Calculated properties

compound & space group & system & method & remark & result & experiment \\
\hline
α-MoTe$_2$ & - & nanosheet, 3L & PBE & - & EA 3.93 eV & MoTe2 (P63/mmc): electron affinity 4.14 eV (film, 5.6 nm, UPS valence edge combined with the Tauc gap) \\
PtSiSe₂TeS & Cm & - & MACE-MPA-0+D3(BJ) (machine-learned potential) & - & average volume per atom 21.5 A^3/atom & - \\
tetragonal Zn$_2$TeSe & P-4m2 & - & r²SCAN & - & average high-frequency dielectric constant 7.199 & - \\
trigonal WSSe & P-3m1 & nanosheet, 1L & PBE+D3(BJ) & doubtful & EA 3.94 eV & - \\
(100)-oriented orthorhombic TiVO$_4$ surface & Cmmm & 6.4 Å thick film & PBE & doubtful: it includes the strain energy of another functional's geometry & surface energy γ 0.21 J m⁻² & - \\
rhombohedral GaTe & R3m & nanosheet, 3L & HSE06@PBE & doubtful & EA 3.77 eV & - \\
(110)-oriented monoclinic PbSi$_5$ surface & C2/m & 11.6 Å thick film & PBEsol & - & E$_{vac}$ − E$_F$ 4.96 eV & - \\
monoclinic FeNi$_2$Br$_6$ & C2/m & nanosheet, 1L & rev-vdW-DF2 & - & formation energy -0.55 eV/atom & - \\
ordered Ba₀.₅Sr₀.₅HfO₃ & Amm2 & - & PBEsol & - & electron effective mass m* 0.49 m_0 & - \\
TiCrN2 & P4/mmm & (110) surface, 8.3 Å film & PBEsol & - & avg. NN distance r$_{NN}$ 2.012 Å; distance between the top and bottom atomic planes of the slab 6.320 Å; shortest interatomic distance d$_{min}$ 1.936 Å & - \\
BaPd2NSb & P4mm & - & PBEsol & - & D$_{calc}$ 7.848 g/cc; avg. NN distance r$_{NN}$ 2.518 Å; mean N–neighbor distance (5 nearest neighbors) 2.464 Å & - \\
monoclinic Mg$_2$Sn$_3$Ge$_3$O$_8$ & Pm & - & PBEsol & doubtful: the cell and its end members may not have kept one structure & excess enthalpy over a mechanical mixture of P21/m MgSn$_3$O$_4$ and P21/m MgGe$_3$O$_4$ 4.471 meV/atom & - \\
trigonal Te & - & substitutional Sb impurity, 1 out of 27 & PBEsol+D3(BJ) & - & calculated electronic gap between occupied and empty levels 0.000 eV & - \\
monoclinic In$_2$GaAl$_3$N$_6$ & Cm & - & WC & doubtful: it includes the strain energy of another functional's geometry & formation energy -0.92 eV/atom & - \\
monoclinic Ga$_4$AlSb$_5$ & Cm & neutral Al-on-Ga antisite defect (site 2 of 2), supercell of 30 atoms & r²SCAN & - & mean radial displacement of the defect's first coordination shell (positive outward) 0.012 Å; maximum host-atom displacement 0.014 Å & - \\
cubic Ta$_4$Si$_3$C & Pm-3m & - & PBEsol & - & DOS within ~0.4 eV of E$_F$ 0.531 states/eV per atom & - \\
WMoSe4 & P-3m1 & neutral Se-on-W antisite, 36-atom cell & PBE+D3(BJ) & doubtful & net spin magnetization integrated over the cell 0.456 μB; maximum local spin moment 0.104 μB & - \\
CdI2-type HfSe$_2$ & - & nanosheet, 3L & LDA (VWN) & - & calculated energy band gap 0.27 eV & bulk HfSe2 (P-3m1): band gap 1.24 eV (300 K, transmittance and thermoreflectance) \\
monoclinic AlIn$_2$GaAsP$_3$ & Cm & - & PBEsol & - & formation energy -0.31 eV/atom & - \\
(10-10)-oriented hexagonal CaGa$_2$ surface & P6$_3$/mmc & 15.3 Å thick film & LDA & - & E$_{vac}$ − E$_F$ 4.51 eV & - \\
(110)-oriented cubic HgTe surface & F-43m & 7.1 Å thick film & PBE & - & EA 4.22 eV & HgTe (F-43m): electron affinity 5.5 eV \\
(11-20)-oriented trigonal Ga$_3$P$_2$Sb surface & P3m1 & 7.9 Å thick film & LDA & - & surface energy γ 0.70 J m⁻² & - \\
cubic Mg$_3$As$_2$ & Pn-3m & - & PW91 & - & average volume per atom 23.9 A^3/atom & volume 22.70 Å³/atom (diffraction) \\
(11-20)-oriented rhombohedral Li$_2$NbBiO$_6$ surface & R-3 & 7.8 Å thick film & PBEsol & - & EA 5.99 eV & - \\